When Ta4Mo3 (C2/m) (-0.5% biaxial strain in the (001) plane) is calculated with MACE-MPA-0 (machine-learned potential), the atomic volume is 16.9 Å³ per atom.

When Hf4Ru3Zn (P4/mmm, no. 123) (P = 4 GPa) is calculated with PBEsol, the atomic volume is 16.4 Å³ per atom.

We ran PET-MAD-S 1.6 (machine-learned potential) on Y2Si2O7 (Fd-3m, no. 227) (under uniaxial strain of +1% in the [110] direction) and found that its atomic volume is 10.2 Å³ per atom. When unstrained Y2Si2O7 (C2/m) is measured, the volume is 12.91 Å³/atom (100 K, diffraction).

When ScOs2 (Fd-3m, no. 227) is calculated with LDA, the atomic volume is 16.0 Å³ per atom.